r2SCAN+SOC gives NaInZrF6 (space group P312) a formation enthalpy of -3.30 eV atom⁻¹.
rVV10 predicts that 1T-silicon ditelluride (+2.4% (0001) biaxial strain) has a density of states within about 0.2 eV of the Fermi energy of 0.600 states/eV per atom, an average band velocity magnitude at E_F of 4.207 10⁵ m/s, an E_strained − E_unstrained of 9.672 meV atom⁻¹ and a mean in-plane stress σ_∥ (positive = tensile) of 1.763 GPa.
LAK predicts that hexagonal Ti₅C₂N₃ (space group No. 187) has a formation enthalpy of -0.97 eV atom⁻¹.
PET-OMat-S (machine-learned potential) predicts that orthorhombic Ag₂SnS₂Se (space group No. 36) has a formation enthalpy of -0.25 eV atom⁻¹.
PBEsol gives tetragonal Ir₃Ge (space group No. 140) an elastic constant C33 of 500.3 GPa, an elastic constant C44 of 113.0 GPa, a Poisson's ratio from the Hill-averaged bulk and shear moduli of 0.325, a polycrystalline longitudinal elastic wave velocity v_l of 5.022 km/s, a S-wave velocity of the polycrystalline material of 2.557 km/s and a Debye characteristic temperature from elastic data of 352.6 K.
r²SCAN predicts that triclinic ordered Ga₂Te₁.₅Se₁.₅ (space group No. 1) (external pressure of 2 GPa) has a mean atomic volume of 27.3 Å³/atom.
HSE06 gives Hf4N (space group Pm-3m) (-2.25% uniaxial strain along [001], other dimensions held) (remark: without LO-TO splitting) a top zone-centre optical mode of 533 cm^-1.
LAK gives NiSiGe (space group F-43m) a formation enthalpy of -0.06 eV atom⁻¹.
HSE06 predicts that hexagonal La₃Al₄Ge₂ (space group No. 189) (remark: doubtful: it includes the strain energy of another functional's geometry) has a formation enthalpy of -0.67 eV atom⁻¹.
WC gives TiSi2O6 (space group P-31m) a calculated smallest valence-to-conduction band gap at the same k-point of 2.497 eV.
r2SCAN+D3(BJ) gives monoclinic Ga₂AlTe₃ (space group No. 12) (uniaxial [010] strain of -1.2%) (remark: without LO-TO splitting) a top zone-centre optical mode of 383 cm^-1.
HISS predicts that orthorhombic VNi₅ (space group No. 65) has a density of states within about 0.2 eV of the Fermi energy of 0.495 states/eV per atom.
HISS predicts that GaAl3N3P (space group Amm2) has a calculated smallest valence-to-conduction band gap at the same k-point of 0.807 eV, a directionally averaged hole effective mass (harmonic mean) of 0.325 m₀, a G_Hill of 98.41 GPa, a VRH-averaged elastic modulus E of 247.1 GPa, a Poisson's ratio from the Hill-averaged bulk and shear moduli of 0.256 and a H_V (empirical estimate) of 14.86 GPa.
LDA (VWN) predicts that SnGe3Te4 (space group R3m) (remark: doubtful: it includes the strain energy of another functional's geometry) has a ΔE_mix vs. R3m GeTe and R3m SnTe of 21.79 meV atom⁻¹.
PET-OMat-S (machine-learned potential) predicts that trigonal RuCu₃Ni₂ (space group No. 156) has a G_Hill of 68.40 GPa, a VRH-averaged elastic modulus E of 182.3 GPa, an elastic constant C11 of 293.7 GPa, an elastic constant C12 of 156.0 GPa, an elastic constant C13 of 110.6 GPa and an elastic constant C33 of 298.2 GPa.
TPSS gives wurtzite CdO (space group P63mc) (started as Cmc21) a total energy per atom referenced to the wurtzite (B4) structure of 0.000 meV atom⁻¹.
WC gives BaMgRh2N2 (space group P4/mmm) a lowest optical phonon frequency at Γ (imaginary shown as negative) of -92.18 cm^-1.
PBEsol predicts that SnSiC (space group P-3m1) (+3% uniaxial strain along [1-100]) (remark: without LO-TO splitting) has a top zone-centre optical mode of 830 cm^-1.
PBEsol predicts that orthorhombic Mg₂AlNO₂ (space group No. 36) has a static k value of 7.2.
LDA predicts that Zr6PtPd (space group Pm-3) has a mean atomic volume of 19.2 Å³/atom.
HSE06 predicts that CdB2SiO6 (space group R-3) (remark: without LO-TO splitting) has a top zone-centre optical mode of 1281 cm^-1.
HSE06+D3(BJ) predicts that SnClBr3 (space group Cc) has a mean atomic volume of 29.7 Å³/atom.
PET-OMat-S+D3(BJ) (machine-learned potential) gives CdHgZn4Te6 (space group P3m1) a G_Hill of 16.77 GPa, a VRH-averaged elastic modulus E of 44.61 GPa, an elastic constant C11 of 64.71 GPa, an elastic constant C12 of 34.05 GPa, an elastic constant C13 of 27.20 GPa and an elastic constant C33 of 88.01 GPa.
r²SCAN predicts that CaPbTe2 (space group R-3m) has a calculated smallest valence-to-conduction band gap at the same k-point of 1.901 eV.
LDA gives monoclinic Cd₅ZnTe₄Se₂ (space group No. 8) (remark: doubtful: it includes the strain energy of another functional's geometry) a formation enthalpy of -0.41 eV atom⁻¹.
PBE0-1/3 gives Hf3ZrSe8 (space group P-3m1) a calculated smallest valence-to-conduction band gap at the same k-point of 3.014 eV.
HSE06 predicts that Zr4BN3 (space group Pm-3m) has a density of states within about 0.2 eV of the Fermi energy of 0.271 states/eV per atom.
PBEsol predicts that CaBi2TiO6 (space group R3) has a B_0 of 93 GPa.
HSE06 gives orthorhombic SrCuO₂ (space group No. 65) a calculated energy band gap of 0.00 eV. As measured, SrCuO2 (Cmcm) has an optical gap of 1.42 eV (roughly, for light polarised along the Cu–O chains, at 300 K, by optical absorption and photoreflectance, on a single crystal).
r²SCAN predicts that tetragonal NaAgMgSiTe₄ (space group No. 82) (remark: doubtful) has a directionally averaged hole effective mass (harmonic mean) of 0.700 m₀.
r2SCAN+D3(BJ) predicts that trigonal LiZrSe₂ (space group No. 164) has a density of states within about 0.2 eV of the Fermi energy of 0.390 states/eV per atom and an average band velocity magnitude at E_F of 5.379 10⁵ m/s.
PET-OMat-S (machine-learned potential) predicts that monoclinic ordered Sc₃Al₀.₅Ga₀.₅Si₂ (space group No. 12) has a mean atomic volume of 18.9 Å³/atom.